{"formula": "HfZr3S8", "sg": "Cmmm", "xc": "SevenNet-l3i5 (machine-learned potential)", "remark": "doubtful: it relaxed to a cell whose proportions differ from the given one's by over 8%", "formation energy [eV per atom]": -1.30}
{"formula": "RhPt2", "sg": "P-3m1", "case": "+2.25% biaxial strain in the (0001) plane, other dimensions held", "xc": "CHGNet 0.3.0 (machine-learned potential)", "lowest optical phonon at the zone centre (negative if imaginary) [cm⁻¹]": 29.39}
{"formula": "CoSe", "sg": "P63/mmc", "case": "-1.2% uniaxial strain along [0001]", "xc": "DFT-r2SCAN", "lowest optical phonon at the zone centre (negative if imaginary) [cm⁻¹]": 100.1}
{"formula": "Ga3SbS4", "sg": "I4/mmm, no. 139", "xc": "DFT-r2SCAN", "density of states within about 0.2 eV of the Fermi level [states/eV per atom]": 0.422}
{"formula": "WNbTe4", "sg": "P-6m2, no. 187", "xc": "rev-vdW-DF2", "density [g/cm³]": 8.380, "mean distance to the nearest neighbour [Å]": 2.770, "lattice constant a [Å]": 3.601, "lattice constant c [Å]": 13.89, "mean distance from the Nb site to its 6 nearest neighbours [Å]": 2.793}
{"formula": "Sn2Ge3Si3", "sg": "Cm, no. 8", "case": "under uniaxial strain of +2.4% in the [100] direction, other dimensions fixed", "xc": "PET-MAD-S 1.6 (machine-learned potential)", "energy relative to the unstrained cell [meV/atom]": 5.324, "uniaxial stress, positive in tension [GPa]": 2.825}
{"formula": "aluminum oxide", "sg": "R-3, no. 148", "xc": "PBE+D3(BJ)", "remark": "doubtful: it includes the strain energy of another functional's geometry", "energy relative to the C2/m structure [meV/atom]": 43.61}
{"formula": "W6Cr7", "sg": "R-3m, no. 166", "case": "+0.75% isotropic strain within the (0001) plane", "xc": "DFT-PBE", "volume [Å³ per atom]": 13.9}
{"formula": "Mg3CdO4", "sg": "Pm-3m", "case": "+2% biaxial strain in the (001) plane, other dimensions held", "xc": "DFT-PBEsol", "lowest optical phonon at the zone centre (negative if imaginary) [cm⁻¹]": 132.3, "mean electronic relative permittivity": 4.049, "long-wavelength refractive index (mean over directions)": 2.012, "birefringence (extraordinary less ordinary index)": -0.009}
{"formula": "HgZnSn2O6", "sg": "R3", "case": "+1.2% biaxial strain in the (0001) plane", "xc": "optB88-vdW", "energy relative to the unstrained cell [meV/atom]": 3.492, "mean in-plane stress, positive in tension [GPa]": 3.396}
{"formula": "HfTaNb2N4", "sg": "P2/m", "case": "at 7.5 GPa", "xc": "DFT-PBEsol", "density of states within about 0.2 eV of the Fermi level [states/eV per atom]": 0.382}
{"formula": "YAlO3", "sg": "R-3c", "xc": "DFT-PBEsol", "computed band gap [eV]": 5.04}
{"formula": "Au2AgPb", "sg": "P-6m2, no. 187", "case": "0.5 GPa", "xc": "DFT (LDA)", "remark": "doubtful", "density of states within about 0.4 eV of the Fermi level [states/eV per atom]": 0.344}
{"formula": "InGaAlAs3", "sg": "Cm", "xc": "SevenNet-l3i5 (machine-learned potential)", "lowest optical phonon at the zone centre (negative if imaginary) [cm⁻¹]": 67.49}
{"formula": "Zn2SSe", "sg": "P3m1, no. 156", "case": "uniaxially strained by +1% along [11-20]", "xc": "DFT-PBE", "lattice constant a [Å]": 3.947, "lattice constant c [Å]": 6.473, "density [g/cm³]": 4.567, "mean distance to the nearest neighbour [Å]": 2.392, "shortest distance from Zn to its first shell of neighbours [Å]": 2.361, "longest distance from Zn to its first shell of neighbours [Å]": 2.489}
{"formula": "MoPt2-type VNi2", "case": "under uniaxial strain of +2% in the [100] direction, other dimensions fixed", "xc": "DFT-PBEsol", "lowest optical phonon at the zone centre (negative if imaginary) [cm⁻¹]": 185.8}
{"formula": "gallium antimonide", "xc": "MACE-MPA-0 (machine-learned potential)", "bulk modulus [GPa]": 49, "experimental value": "bulk modulus 56.35 GPa (298 K, ultrasonic wave velocities)"}
{"formula": "WMo2VS8", "sg": "P3m1, no. 156", "case": "under uniaxial strain of +3% in the [11-20] direction, other dimensions fixed", "xc": "PBE+D3(BJ)", "net magnetic moment [μB per atom]": 0.07}
{"formula": "Ge3ZrO8", "sg": "P-4m2, no. 115", "xc": "DFT-PBE", "remark": "doubtful", "hole mass (harmonic mean over directions) [m_e]": 1.982}
{"formula": "InScNP", "sg": "P3m1", "case": "+1.5% biaxial strain in the (0001) plane", "xc": "DFT-PBE", "remark": "doubtful", "static dielectric constant": 16.4}
{"formula": "stage-1 rubidium graphite", "xc": "SevenNet-0 (machine-learned potential)", "volume [Å³ per atom]": 13.7}
{"formula": "W7Mo", "sg": "C2/m, no. 12", "xc": "DFT-r2SCAN", "density of states within about 0.2 eV of the Fermi level [states/eV per atom]": 0.423}
{"formula": "La3FeAl2O9", "sg": "P4/mmm, no. 123", "xc": "LAK", "remark": "doubtful: it includes the strain energy of another functional's geometry", "formation energy [eV per atom]": -3.34}
{"formula": "Fe2Pt3PdNi2", "sg": "Pmm2, no. 25", "xc": "PET-OMat-S (machine-learned potential)", "bulk modulus [GPa]": 140}
{"formula": "VReS4", "case": "two-dimensional (2D) nanosheet, ε_biax = -2% in plane", "xc": "GLLB-SC", "remark": "doubtful", "hole mass (harmonic mean over directions) [m_e]": 1.598}
{"formula": "CdPt2", "sg": "Fd-3m, no. 227", "xc": "DFT-PBEsol", "remark": "doubtful", "density of states within about 0.2 eV of the Fermi level [states/eV per atom]": 0.779}
{"formula": "hexagonal GOS", "xc": "DFT-r2SCAN", "largest spin moment on one atom [μB]": 6.752, "experimental value": "ordered moment 6.78 μB (powder, for Gd, 1.8 K, magnetisation plateau above 12 T)"}
{"formula": "LaGa2", "sg": "P6/mmm, no. 191", "case": "lattice parameters set to LaCu2 values", "xc": "DFT-PBEsol", "remark": "without LO-TO splitting", "highest zone-center phonon frequency [cm⁻¹]": 258}
{"formula": "K2GaBO4", "sg": "F-43m, no. 216", "xc": "GW (G0W0 from PBE)", "computed band gap [eV]": 5.72}
{"formula": "AgCd2AlTe4", "sg": "P1, no. 1", "xc": "DFT-r2SCAN", "mean electron effective mass [electron masses]": 0.11}
{"formula": "CoMo", "sg": "Pm-3m, no. 221", "xc": "DFT-PBEsol", "remark": "doubtful", "mean Fermi velocity [10⁵ m/s]": 3.051}
{"formula": "La2ScAlO6", "sg": "P4/mmm, no. 123", "case": "4.5 GPa", "xc": "DFT-r2SCAN", "hole mass (harmonic mean over directions) [m_e]": 0.748}